Hf2ZrCr2N5 [R3m]
functional: LDA
remark: doubtful: it includes the strain energy of another functional's geometry
E$_{form}$: -1.52 eV per atom

Fe [I4/mmm], +1.6% biaxial strain in the (001) plane
functional: PBE
electronic density of states near the Fermi level (within about 0.4 eV): 1.393 states/eV per atom
highest Γ-point phonon frequency of the simulation cell: 259.1 cm^-1
maximum local spin moment: 1.590 Bohr magnetons
strain energy E$_s$: 8.101 meV per atom
mean in-plane stress (negative in compression): 7.180 GPa
observed: unstrained Fe (fcc, Fm-3m): ordered moment 0.7 μB (for Fe, metastable fcc phase)

ordered Ge$_{0.5}$Si$_{0.5}$S$_2$ [#82], -1% (001) biaxial strain
functional: SevenNet-l3i5 (machine-learned potential)
V/N: 24.1 Å3/atom

AlGe$_2$TaO$_6$ [#225]
functional: AM05
average electron effective mass: 0.28 m0

ordered Mg$_{0.5}$Hg$_{0.5}$Se [#156]
functional: PBE
V/N: 28.8 Å3/atom

ordered InTe$_{0.5}$Se$_{0.5}$ [#160]
functional: LDA
wavenumber of the lowest-lying optical phonon at the Brillouin zone centre (negative if imaginary): 36.30 cm^-1

CV$_2$ [#164]
functional: MACE-MPA-0 (machine-learned potential)
wavenumber of the lowest-lying optical phonon at the Brillouin zone centre (negative if imaginary): 193.9 cm^-1

Li2Eu [Fd-3m]
functional: PET-OMat-S (machine-learned potential)
remark: without LO-TO splitting
highest-frequency Γ mode without LO–TO splitting: 304 cm^-1

B$_{12}$GeC$_2$ [#8], under uniaxial strain of +2.4% in the [001] direction, other dimensions fixed
functional: GLLB-SC
remark: doubtful
m$_h$* (harmonic average over directions): 0.816 m0

TiHfCN [#160]
functional: PET-OMat-S (machine-learned potential)
V/N: 11.1 Å3/atom

HBr [#107]
functional: HSE06@PBE
calculated direct band gap: 5.413 eV

InGa3TeSe3 [P3m1], +1% biaxial strain in the (0001) plane
functional: PBE+D3(BJ)
a-axis length: 3.945 angstrom
c-axis lattice parameter: 16.20 angstrom
crystal density: 5.237 g/cc
average nearest-neighbor distance: 2.555 angstrom
shortest Se–neighbor distance in the first coordination shell: 2.529 angstrom
longest Se bond length in the first coordination shell: 2.534 angstrom

GdScIr$_4$ [#216]
functional: PBE
electronic density of states near the Fermi level (within about 0.2 eV): 0.633 states/eV per atom
spin polarisation of the electronic states near the Fermi level: 3.14 %
maximum local spin moment: 6.955 Bohr magnetons

VZrCN [#160]
functional: PBE
crystal density: 6.519 g/cc
average nearest-neighbor distance: 2.166 angstrom
a-axis length: 3.126 angstrom
c-axis lattice parameter: 15.19 angstrom
mean distance between the vanadium site and the 6 closest atoms: 2.143 angstrom

B3 ZnO, +1.5% (111) biaxial strain
functional: PET-OMat-S (machine-learned potential)
strain energy E$_s$: 4.002 meV per atom
mean in-plane stress (negative in compression): 3.407 GPa

YTiGe [#129], -1.2% (001) biaxial strain
functional: PBEsol
lattice strain perpendicular to the (001) planes: 0.815 %

Hg₃SSeTe [No. 44]
functional: PET-OMat-S (machine-learned potential)
V/N: 25.2 Å3/atom

Sr$_3$MgPtO$_6$ [#167], under uniaxial strain of -2.4% in the [1-100] direction, other dimensions fixed
functional: PET-OMat-S (machine-learned potential)
strain energy E$_s$: 4.841 meV per atom
axial stress under uniaxial loading (tensile positive): -4.781 GPa

InAl$_3$C$_3$ [#187], +1% uniaxial strain parallel to [0001]
functional: PBE
calculated energy gap: 0.00 eV

ZrTaSiN [R3m]
functional: LDA
electronic density of states near the Fermi level (within about 0.2 eV): 0.408 states/eV per atom
Fermi velocity averaged over the Fermi surface: 4.254 10⁵ m/s

α-PbO2-type SnO$_2$, under uniaxial strain of -2.25% in the [100] direction, other dimensions fixed
functional: r2SCAN
wavenumber of the lowest-lying optical phonon at the Brillouin zone centre (negative if imaginary): 146.5 cm^-1
average high-frequency dielectric constant: 4.125
static refractive index n(0) averaged over directions: 2.031
observed: unstrained SnO2 (cassiterite, P42/mnm): refractive index 1.9968 (at 589 nm, anisotropic crystal); unstrained SnO2 (rutile, P42/mnm): electronic permittivity 4

Y$_3$C$_2$Br [#164]
functional: PET-OMat-S (machine-learned potential)
wavenumber of the lowest-lying optical phonon at the Brillouin zone centre (negative if imaginary): 59.41 cm^-1

CaF2-type AuIn$_2$
functional: SevenNet-0 (machine-learned potential)
V/N: 25.0 Å3/atom
observed: volume 22.91 Å³/atom (diffraction)

Au$_2$PbSb$_2$ [#63]
functional: PBE
remark: without LO-TO splitting
highest-frequency Γ mode without LO–TO splitting: 211 cm^-1